DFT results

* ZrI4 (P-43m), -2% biaxial strain in the (001) plane: rev-vdW-DF2 calculated band gap 2.28 eV
* CdZnSSe (Pmm2), +3.6% uniaxial strain along [010]: DFT (PBE) calculated band gap 0.93 eV; vs measured: Cd0.5Zn0.5S0.5Se0.5 (wurtzite, P63mc): band gap 2.45 eV (film, 300 K, optical transmission)
* W2ZrSi2 (I4/mmm), on the lattice of Co2ZrSi2: DFT (PBE) calculated band gap 0.00 eV
* CsBiRe2O8 (P-3m1), +3% biaxial strain in the (0001) plane, other dimensions held: DFT (r2SCAN) calculated band gap 0.00 eV
* trigonal ZrSnS2Se2 (P3m1), uniaxial ε_[1-100] = +2%, ε_⊥ = 0: HSE06@PBE calculated band gap 1.29 eV
* trigonal ScBN2 (P3m1): DFT (r2SCAN) calculated band gap 2.42 eV
* orthorhombic ZnGa2Se4 (Fmm2): optB86b-vdW calculated band gap 1.05 eV; vs measured: ZnGa2Se4 (phase not stated): band gap 2.2 eV (298 K, approximate)
* orthorhombic HfTiSi2 (Cmmm), at 20 gigapascals: DFT (r2SCAN) calculated band gap 0.00 eV
* rhombohedral Sc2In2GaN5 (R3m), under biaxial strain of -1% in the (0001) plane: DFT (PBEsol) calculated band gap 0.88 eV
* rhombohedral MgSb2TiS6 (R3): hybrid DFT (HSE06) calculated band gap 1.35 eV
* orthorhombic MgPbS2 (Pmmn): DFT (LDA) calculated band gap 1.06 eV
* rhombohedral SiC (R-3m): HSE06@PBE calculated band gap 1.25 eV; vs measured: SiC (4H, P63mc): band gap 3.28 eV (p-type)
* 1T-TiSe2 (P-3m1): hybrid DFT (HSE06) calculated band gap 0.00 eV; vs measured: band gap 0.08 eV (1T, normal state (1x1x1), 300 K, ARPES)
* HfZr3O8 (P-42m), -2% biaxial strain in the (110) plane: DFT (PBEsol) calculated band gap 3.97 eV
* ferroelectric LiNbO3 (R3c), started as Cc: mBJ calculated band gap 4.19 eV; vs measured: band gap 4.0 eV (trigonal)
* orthorhombic NbMoO5 (Amm2), at 6 gigapascals: HSEsol calculated band gap 0.00 eV
* cubic HfO2 (Fm-3m): GW (G₀W₀@PBE) calculated band gap 5.09 eV; vs measured: HfO2 (phase not stated): band gap 5.65 eV (300 K)
* cubic MgAg6Cl8 (Fm-3m), +1.6% biaxial strain in (110), no Poisson relaxation: GFN1-xTB (tight binding) calculated band gap 1.98 eV
* monoclinic CaGa4O7 (C2/c), under biaxial strain of +1% in the (001) plane: HSE06@PBE calculated band gap 4.10 eV
* Ag3Sb (P-6m2): DFT (PBEsol) calculated band gap 0.00 eV; vs measured: Ag3Sb (phase not stated): band gap 0 eV (metallic, no gap)
* monoclinic ScRh6C2Se2 (Pm): DFT (PBEsol) calculated band gap 0.00 eV
* monoclinic Ge4SSe3 (Pm), under biaxial strain of -2% in the (001) plane: TASK calculated band gap 0.84 eV; vs measured: GeS0.25Se0.75 (alloy, Pnma): band gap 1.27 eV (nanostructure, diffuse reflectance)
* tetragonal NaBiTi2O6 (P4mm): DFT (PBEsol) calculated band gap 2.37 eV; vs measured: Bi0.5Na0.5TiO3 (rhombohedral perovskite, R3c): band gap 3.07 eV (powder, UV-vis absorption)
* tetragonal WMoO6 (P4mm), at 6 gigapascals: HSE06@PBE calculated band gap 1.83 eV
* tetragonal LuPtBi (P4_2/mmc): optB86b-vdW calculated band gap 0.00 eV
* orthorhombic GaAl4As5 (Imm2): r2SCAN+D3(BJ) calculated band gap 1.81 eV
* tetragonal PbTiO3 (P4mm), +2.4% biaxial strain in the (001) plane, other dimensions held: HSEsol calculated band gap 2.93 eV
* ReWMo2O12 (I4mm): DFT (PBEsol) calculated band gap 0.00 eV
* cubic LiMg2Ag (Fm-3m), under uniaxial strain of +1.5% in the [111] direction: DFT (PBE) calculated band gap 0.00 eV
* trigonal WMo2 (P-3m1), under biaxial strain of -1% in the (0001) plane: DFT (LDA) calculated band gap 0.00 eV
* tetragonal HfZrTi2O8 (P-4m2): DFT (PBEsol) calculated band gap 2.24 eV
* orthorhombic ZrTiGe2Si2 (F222), under biaxial strain of -1.5% in the (001) plane: DFT (PBEsol) calculated band gap 0.00 eV